First-principles data

trigonal Cd3SSeTe (No. 156), +3% biaxial strain in the (0001) plane, other dimensions held | PBEsol0 | theoretical band gap 1.16 eV
B20 NiSi, +3% uniaxial strain along [110] | PBE | volume 11.6 Å³/atom; vs experiment: unstrained NiSi (Pnma): volume = 12.09 Å³/atom (diffraction)
hexagonal Co2Fe (No. 187), +2.4% biaxial strain in the (0001) plane | EAM (force field) | energy relative to the unstrained cell 11.45 meV/atom | mean in-plane stress, positive in tension 6.410 GPa
NaNbS3 (R3c) | MACE-MPA-0+D3(BJ) (machine-learned potential) (remark: without LO-TO splitting) | top optical phonon 445 cm-1
tetragonal AgTlI2 (No. 123) | LDA | lowest optical phonon at the zone centre (negative if imaginary) -36.80 cm⁻¹
LiSbWO6 (Imma) | PBEsol (remark: doubtful) | hole mass (harmonic mean over directions) 2.619 m_e
tetragonal Hg4CdTe5 (No. 119) | PET-OMat-S+D3(BJ) (machine-learned potential) | volume 35.1 Å³/atom
tetragonal SnTiCa2O6 (No. 99) | PBEsol (remark: without LO-TO splitting) | top optical phonon 798 cm-1
rhombohedral InAuSTe (No. 160), at 4.5 GPa | PBE (remark: doubtful: the average over energy may be far from the value at the Fermi level itself, and can even change the other way) | density of states within about 0.2 eV of the Fermi level 0.078 states/eV per atom
Rb2AgInBr6 (Fm-3m), -1.2% biaxial strain in the (001) plane | PBEsol | theoretical band gap 0.00 eV
trigonal AlGaSb2 (No. 156), +2% biaxial strain in the (11-20) plane | PBEsol | energy relative to the unstrained cell 7.595 meV/atom | mean in-plane stress, positive in tension 2.077 GPa
hexagonal close-packed Os, -2% uniaxial strain along [11-20] | PET-OMat-S (machine-learned potential) (remark: without LO-TO splitting) | top optical phonon 206 cm-1
trigonal Cd2Sb2Te5 (No. 164) | PET-OMat-S+D3(BJ) (machine-learned potential) | volume 29.5 Å³/atom
In5GaN6 (P31m), +2% uniaxial strain along [1-100] | GFN1-xTB (tight binding) | energy relative to the unstrained cell 1.850 meV/atom | uniaxial stress, positive in tension 1.821 GPa
orthorhombic Ag3Co (No. 25) | PET-OMat-S (machine-learned potential) (remark: without LO-TO splitting) | top optical phonon 183 cm-1
Suzuki-type MnNa6Cl8 | r2SCAN | net moment 0.33 μB/atom
MoWO6, isolated sheet, +2.4% uniaxial strain along a shortest lattice vector | PBE | transverse strain in the plane -0.525 %
rhombohedral IrFe2CrTi4 (No. 160) | PBEsol (remark: doubtful: it includes the strain energy of another functional's geometry) | energy of formation -0.49 eV/atom
BiNbSe4 (P-6m2) | WC | theoretical band gap 0.00 eV
hexagonal LaCl3 (No. 176), on the lattice of LaBr3 | PBE (remark: without LO-TO splitting) | top optical phonon 209 cm-1
monoclinic Ge3Si3N8 (No. 6) | HSE06@PBE | theoretical band gap 4.82 eV
Na3Cl2I (P-6m2) | HSE06@PBE | theoretical band gap 3.51 eV
orthorhombic Ti4EuO9 (No. 59) | PBE+U | lattice constant a 3.839 Å | lattice constant b 14.72 Å | lattice constant c 6.618 Å
A15 Nb3Ge (No. 223), +2% biaxial strain in the (110) plane | PBEsol | density of states within about 0.2 eV of the Fermi level 1.226 states/eV per atom